cobalt monocarbide (P3̄m1); r2SCAN+rVV10; volume 9.6 Å³ per atom
GeO₃Pt (Pmma); r²SCAN; net moment 0.00 μB per atom
H₅Mn₄V (I4/m), (110) facet; r²SCAN; work function 3.57 eV
Mn2PdPt (Cmmm), (131) surface; r²SCAN; surface energy 1.90 J/m²
C₂CrF₁₂Fe₃O₄ (Cm), (101̄) facet; r2SCAN+rVV10; surface energy 0.57 J/m²
BiTa₂V (I4/mcm); r2SCAN+rVV10; volume 18.6 Å³ per atom
B₃C₃N₂ (P4̄m2); r²SCAN; energy of formation -0.52 eV per atom
CTaTi₂ (Fddd), spin-unpolarized; r²SCAN; computed band gap 0.00 eV
La2VTe4 (P21/m); r2SCAN+rVV10 (remark: the magnetic order is undecided); net moment 0.00 μB per atom
L12 Pt₃Ti (Pm3̄m), (221) facet; r²SCAN; work function 4.80 eV [expt.: Pt3Ti (Pm-3m): work function = 5.02 eV (single crystal, (111) face, ultraviolet photoelectron spectroscopy)]
InSnV₆ (Pm3̄), (201) facet; PBEsol; work function 4.21 eV
Se₄SiZr (P2₁/c); r2SCAN+rVV10; volume 26.0 Å³ per atom